| crystal | space group | system | theory | calculated band-gap energy [eV] | lab value |
|---|---|---|---|---|---|
| Al3InPAs3 | No. 25 | -2% [010] uniaxial strain | HSE | 1.78 | - |
| W3Ge5As | C2 | - | HSE | 0.00 | - |
| SrZnB2O5 | C2 | - | MVS | 4.59 | - |
| potassium lithium cadmium oxide (KLiCdO2) | No. 156 | - | HSE | 2.53 | - |
| vacancy-ordered double perovskite Cs2ZrBr6 | Fm-3m | - | r2SCAN+rVV10 | 3.10 | Cs2ZrBr6 (Fm-3m): optical gap 3.76 eV (nanostructure, UV-visible absorption onset) |
| zinc oxide (ZnO) | - | under biaxial strain of -2% in the (10-10) plane | TASK | 2.04 | unstrained ZnO (wurtzite, P63mc): band gap 3.2 eV |
| SrAu3Zn2 | P6/mmm | - | HISS | 0.00 | - |
| YZn2Al | R-3m | - | MS-B86bl | 0.00 | - |